Formula & Space group & Case & Functional & Remark & Result & measured \\
\hline
ordered ZnSn$_{0.5}$Ge$_{0.5}$O$_{3}$ & R3, no. 146 & Al on the Ge site (Al$_{Ge}$), 1 out of 4 & PBEsol & - & a-axis lattice constant 5.146 angstrom; length of lattice vector c 13.62 angstrom; mean dopant–neighbour distance over the 6 closest atoms 1.928 angstrom; ΔV/V (per-atom volumes) -0.248 % & - \\
tantalum diarsenide & C2/m, no. 12 & - & r2SCAN & - & a-axis lattice constant 9.370 angstrom; lattice parameter b 3.420 angstrom; length of lattice vector c 7.801 angstrom & a = 9.343, b = 3.386, c = 7.762 Å (monoclinic C2/m, X-ray powder diffraction, on the paper's own axes) \\
silver cobalt oxide & R$\bar{3}$m, no. 166 & (11$\bar{2}$0) surface plane, 8.5 Å thin film & r2SCAN0 & doubtful: the step to a band edge, which was taken from another method's bands, may not hold here & conduction band minimum below the vacuum level 3.1 eV & - \\
TiSnS3Se & P3m1 & under +1.6% of biaxial strain in the (0001) plane & PBE+rVV10L & - & computed energy gap between occupied and unoccupied states 0.032 eV & - \\
ordered Sc$_{0.5}$In$_{0.5}$N & P4/mmm, no. 123 & (110) surface plane, 11.4 Å thin film & HSE06 & - & conduction band minimum below the vacuum level 3.3 eV & - \\
IrWO$_{4}$ & Cmmm, no. 65 & (010) surface plane, 10.0 Å thin film & r2SCAN & doubtful: it includes the strain energy of another functional's geometry & surface energy γ 1.1 J m-2 & - \\
NiCuAl2 & P4/mmm & (110) surface, 4.1 Å film & r2SCAN & - & N(E) within ~0.2 eV of E$_{F}$ 0.340 states/eV per atom & - \\
beta-antimony tetroxide & C2/c, no. 15 & - & LAK & doubtful: it includes the strain energy of another functional's geometry & ΔE$_{f}$ -1.7 eV atom⁻¹ & Sb2O4 (phase not stated): formation enthalpy = -213 kcal/mol, or -1.539 eV/atom (298 K) \\
IrPd2NiGe2 & P-4m2 & (001) surface, 6.4 Å film & PBEsol & - & N(E) within ~0.2 eV of E$_{F}$ 0.707 states/eV per atom & - \\
AlGaInBSb$_{4}$ & Cm, no. 8 & Pb on the Ga site (Pb$_{Ga}$), 1 out of 4 & r2SCAN & - & a-axis lattice constant 16.00 angstrom; lattice parameter b 4.283 angstrom; length of lattice vector c 7.461 angstrom; mean dopant–neighbour distance over the 4 closest atoms 2.910 angstrom; ΔV/V (per-atom volumes) 2.338 % & - \\
MoSn2 & P6222 & - & MACE-MPA-0 (machine-learned potential) & - & ΔE$_{f}$ 0.2 eV atom⁻¹ & - \\
SnSi$_{2}$ & Imma, no. 74 & (100) surface plane, H-capped slab of thickness 8.1 Å & PBEsol & - & slab thickness between the outermost non-H nuclei 6.381 angstrom; smallest separation between two non-hydrogen atoms 2.342 angstrom & - \\
FeSr$_{2}$H$_{6}$ & Fm$\bar{3}$m, no. 225 & (111) surface plane, 12.9 Å thin film & HSE06 & doubtful & ionisation energy 3.8 eV & - \\
ScNaO$_{2}$ & R$\bar{3}$m, no. 166 & Mg on the Na site (Mg$_{Na}$), (0001)-oriented, in-plane biaxial strain of +4.5%, 1 of 7 sites doped & PBEsol & - & a-axis lattice constant 3.292 angstrom; length of lattice vector c 15.49 angstrom; mean dopant–neighbour distance over the 6 closest atoms 2.259 angstrom; ΔV/V (per-atom volumes) -2.483 % & - \\
ordered Sn$_{0.125}$Si$_{0.375}$Ge$_{0.5}$ & P$\bar{4}$m2, no. 115 & neutral Ge-on-Sn antisite defect (Ge$_{Sn}$), 32-atom cell, chemical potentials of the pure elements & PET-OMat-S (machine-learned potential) & - & defect formation energy -0.2 eV & - \\
Bi$_{3}$SbTe$_{6}$ & Cm, no. 8 & two-dimensional structure, 1 monolayer & r2SCAN+D3(BJ) & - & cleavage energy E$_{cl}$ 0.3 J m-2 & - \\
L10 GaMn & - & (110) surface plane, 15.1 Å thin film & PBEsol & - & N(E) within ~0.2 eV of E$_{F}$ 0.612 states/eV per atom; DOS spin polarization near E$_{F}$ -7.38 %; largest local magnetic moment (spin contribution) 2.929 Bohr magnetons & - \\
O3-type NaCrS2 & R-3m & (11-20) surface, 8.8 Å film & BLYP & doubtful: it includes the strain energy of another functional's geometry & surface energy γ 0.7 J m-2 & - \\
Pb2SSe & R-3m & - & HSE06 & - & computed minimum direct band gap 0.721 eV & PbS0.5Se0.5 (alloy, Fm-3m): band gap = 0.33 eV (300 K) \\
B2 CoBe & - & (110) surface plane, 7.3 Å thin film & rSCAN & doubtful & E$_{vac}$ − E$_{F}$ 5.0 eV & - \\
ordered CdSe$_{0.25}$S$_{0.75}$ & P$\bar{4}$3m, no. 215 & - & PBEsol & - & atomic volume 26 A^3/atom & - \\
ScCuS2 & P3m1 & neutral Cu vacancy, 36-atom cell, from the pure elements & MACE-MPA-0 (machine-learned potential) & - & defect formation energy -0.1 eV & - \\
SnZrSe$_{4}$ & P2/m, no. 10 & Bi on the Sn site (Bi$_{Sn}$), 1 out of 4 & vdW-DF-C09 & doubtful: it includes the strain energy of another functional's geometry & substitution energy 0.3 eV & - \\
AlB2-type scandium diboride & P6/mmm, no. 191 & (11$\bar{2}$0) surface plane, 10.9 Å thin film & LDA & doubtful: it includes the strain energy of another functional's geometry & surface energy γ 3.4 J m-2 & - \\